- Y2Rh (R-3m), at the lattice parameters of La2Rh: HSE06 (remark: doubtful: it relaxed to a cell whose proportions differ from the given one's by over 8%; without LO-TO splitting) ω_max(Γ) 151 cm^-1
- MgCd2BeTe4 (Pm): PET-MAD-S 1.6 (machine-learned potential) (remark: without LO-TO splitting) ω_max(Γ) 424 cm^-1
- Hf2Au3Zn (P4mm): PBEsol (remark: without LO-TO splitting) ω_max(Γ) 163 cm^-1
- Pb3Ge2Sn (P3m1): PET-OMat-S (machine-learned potential) (remark: without LO-TO splitting) ω_max(Γ) 227 cm^-1
- LaPbSbO6 (P312), (11-20) in-plane biaxial strain of +2%: PBEsol (remark: without LO-TO splitting) ω_max(Γ) 623 cm^-1
- B2 RuAl (Pm-3m), -0.75% biaxial strain in the (110) plane: LDA (remark: without LO-TO splitting) ω_max(Γ) 343 cm^-1
- InCl2Br (C2/m): rVV10 (remark: without LO-TO splitting) ω_max(Γ) 263 cm^-1
- V4NiZn (P4/mmm): HSE06 (remark: without LO-TO splitting) ω_max(Γ) 326 cm^-1
- MgCuAl (Imma), under 10 GPa: PBEsol (remark: without LO-TO splitting) ω_max(Γ) 507 cm^-1
- ordered In0.75Ga0.25Sb (I-42m): PBEsol (remark: without LO-TO splitting) ω_max(Γ) 203 cm^-1
- CsAsS2 (R-3m): MACE-MPA-0 (machine-learned potential) (remark: without LO-TO splitting) ω_max(Γ) 254 cm^-1
- B2 PdAl (Pm-3m), +3.38% shear strain between [110] and [001]: HSE06 (remark: without LO-TO splitting) ω_max(Γ) 251 cm^-1
- InGeS3 (P-31m): r2SCAN+D3(BJ) (remark: without LO-TO splitting) ω_max(Γ) 376 cm^-1
- ordered Si0.5Sn0.5 (P-6m2): PET-OMAD-S (machine-learned potential) (remark: without LO-TO splitting) ω_max(Γ) 423 cm^-1
- Mo3IrCuAl3 (P3m1): PET-OMAD-S (machine-learned potential) (remark: without LO-TO splitting) ω_max(Γ) 365 cm^-1
- Ti2PdNiZn2In2 (P-4m2): r2SCAN (remark: without LO-TO splitting) ω_max(Γ) 254 cm^-1
- Sc2Se3 (R-3c): PET-MAD-S 1.6 (machine-learned potential) (remark: without LO-TO splitting) ω_max(Γ) 299 cm^-1
- In3Al4P7 (R3m): PBEsol (remark: without LO-TO splitting) ω_max(Γ) 460 cm^-1
- In2B3As3Sb2 (Imm2), at 16 GPa: PET-MAD-S 1.6 (machine-learned potential) (remark: doubtful: it relaxed to a cell whose proportions differ from the given one's by over 8%; without LO-TO splitting) ω_max(Γ) 740 cm^-1
- Ta2W2Ir (I4/mmm): PET-OMat-S (machine-learned potential) (remark: without LO-TO splitting) ω_max(Γ) 197 cm^-1
- LaCo3Pd2 (Cmmm), -3% uniaxial strain along [010], other dimensions held: r2SCAN (remark: without LO-TO splitting) ω_max(Γ) 301 cm^-1
- Mg2TaAlB8 (P6/mmm): PBEsol (remark: without LO-TO splitting) ω_max(Γ) 921 cm^-1
- ZnNi2AuN (P4/mmm), at the lattice parameters of MgNi2AuN: r2SCAN (remark: without LO-TO splitting) ω_max(Γ) 539 cm^-1
- HgZn2Te3 (C222_1): PET-OMat-S (machine-learned potential) (remark: without LO-TO splitting) ω_max(Γ) 173 cm^-1
- V3Al4 (Immm): PET-OMAD-S (machine-learned potential) (remark: without LO-TO splitting) ω_max(Γ) 447 cm^-1
- Pd3Nb2O8 (P-1), at the lattice parameters of Cu3Nb2O8: PBEsol (remark: without LO-TO splitting) ω_max(Γ) 798 cm^-1
- Hf4Nb4InSn (Cmmm): PBEsol (remark: without LO-TO splitting) ω_max(Γ) 222 cm^-1
- wolframite-type GaTaO4 (P2/c), +2.4% biaxial strain in the (001) plane, other dimensions held: r2SCAN (remark: without LO-TO splitting) ω_max(Γ) 790 cm^-1
- Ca2IrCuN2 (Pmmm): PET-OMat-S (machine-learned potential) (remark: without LO-TO splitting) ω_max(Γ) 927 cm^-1
- tetradymite-type Bi2Te2Se (R-3m), uniaxially strained by -3% along [1-100]: LDA (remark: without LO-TO splitting) ω_max(Γ) 154 cm^-1 [measured: unstrained Bi2Te2Se (ordered tetradymite, quintuple layers Te-Bi-Se-Bi-Te, R-3m): highest zone-centre phonon = 154.6 cm⁻¹ (single crystal, 10 K, Raman scattering)]
- CrB-type TaB, (001) in-plane biaxial strain of -0.8%: MACE-MPA-0 (machine-learned potential) (remark: without LO-TO splitting) ω_max(Γ) 583 cm^-1
- GaN, shear strain of +4.5% between the [1-100] and [11-20] directions: r2SCAN (remark: without LO-TO splitting) ω_max(Γ) 696 cm^-1 [measured: unstrained GaN (P63mc): highest zone-centre phonon = 692 cm⁻¹ (300 K, inelastic x-ray scattering)]